First-principles data

We ran GGA-PBE on CoPtPdZn in Pmm2, No. 25 (+2% biaxial strain parallel to (100)) and found that its calculated bandgap is 0.00 eV.
When ordered AlSe0.5S0.5 in Pmn2_1, No. 31 is calculated with HSE06@PBE, the calculated bandgap is 2.50 eV.
When yttrium niobate in P-4m2, No. 115 is calculated with PBE0, the calculated bandgap is 3.93 eV. Experiment gives YNbO4 (C2/c) a band gap of 4.1 eV.
We ran GW (G₀W₀@PBE) on BO2N in Pmm2, No. 25 and found that its calculated bandgap is 3.18 eV.
When PdNi2 in P6_3/mmc, No. 194 is calculated with GGA-PBEsol, the calculated bandgap is 0.00 eV.
When silver sulfide in Cmcm, No. 63 is calculated with PBE0@PBE, the calculated bandgap is 2.85 eV. When Ag2S (P21/c) is measured, the band gap is 1.1 eV.
We ran HSE06@PBE on 2H-silicon carbide in P6_3mc, No. 186 (-1.5% axial strain in the [0001] direction) and found that its calculated bandgap is 3.27 eV. Experimentally, unstrained SiC (2H, P63mc) has a band gap of 3.2 eV.
We ran PBE0 on CdMnTe2 in R3m, No. 160 (remark: not the ground state) and found that its calculated bandgap is 2.08 eV. When CdMnTe2 (alloy, F-43m) is measured, the band gap is 2.1 eV (293 K, optical absorption edge).
We ran GW (G₀W₀@PBE) on SnPtS4 in P2/m and found that its calculated bandgap is 1.39 eV.
We ran GW (G₀W₀@PBE) on Li4SrSe2I2 in P4/mmm, No. 123 (+2% axial strain in the [110] direction) and found that its calculated bandgap is 3.88 eV.
When Al2PAs in R3m (+1.5% biaxial strain in the (0001) plane) is calculated with LDA, the calculated bandgap is 1.38 eV.
We ran GW (G₀W₀@PBE) on Al2SSe2 in P3m1 (at 3 GPa) and found that its calculated bandgap is 1.08 eV.
We ran GGA-PBEsol on FeB-type TiSi in Pnma (+2% uniaxial strain along [100], other dimensions held) and found that its calculated bandgap is 0.00 eV. As measured, unstrained TiSi (Pnma) has a band gap of 0 eV (metallic, no gap).
When SiO2 in I41/amd is calculated with WC, the calculated bandgap is 5.83 eV. Experimentally, SiO2 (phase not stated) has a band gap of 9.0 eV (indirect).
We ran GGA-PBE on CrHfC2 in R-3m, No. 166 (using the CrNbC2 cell parameters) and found that its calculated bandgap is 0.00 eV.
When Si3P4 in P6_3/m, No. 176 (under 1.5 GPa) is calculated with PBE0, the calculated bandgap is 1.31 eV.
When wurtzite indium nitride is calculated with r²SCAN+D4 (remark: doubtful: the gap is so narrow that the bands may be crossed or inverted), the calculated bandgap is 0.09 eV. In the lab, it shows a band gap of 0.7 eV (wurtzite, 298 K, approximate).
We ran GGA-PBE on magnesium metagermanate in R32, No. 155 (+0.8% biaxial strain parallel to (11-20)) and found that its calculated bandgap is 2.63 eV. When unstrained MgGeO3 (Pbca) is measured, the optical gap is 5.68 eV (polycrystal, 295 K, diffuse reflectance).
When iron vanadate in Cmmm, No. 65 (under 15 GPa) is calculated with GGA-PBE, the calculated bandgap is 0.00 eV. Experimentally, FeVO4 (phase I, P-1) at ambient pressure has a band gap of 2.1 eV.
We ran r²SCANh on GeBi2S2Te2 in R3m, No. 160 and found that its calculated bandgap is 0.95 eV.
We ran LDA on indium monotelluride in R3m, No. 160 and found that its calculated bandgap is 0.16 eV. As measured, InTe (tetragonal TlSe-type, I4/mcm) has a band gap of 0.4 eV (77 K, scanning tunnelling spectroscopy).
We ran HSE on ZrO2 in P42/nmc and found that its calculated bandgap is 5.73 eV. As measured, it has a band gap of 5.8 eV (tetragonal).
We ran GGA-PBE on Fe2ZnHgSb4 in P-3m1, No. 164 and found that its calculated bandgap is 0.00 eV.
When Pb3Zr2HfO9 in Pm, No. 6 (using the Pb3Zr2TiO9 cell parameters) is calculated with HSE, the calculated bandgap is 3.49 eV.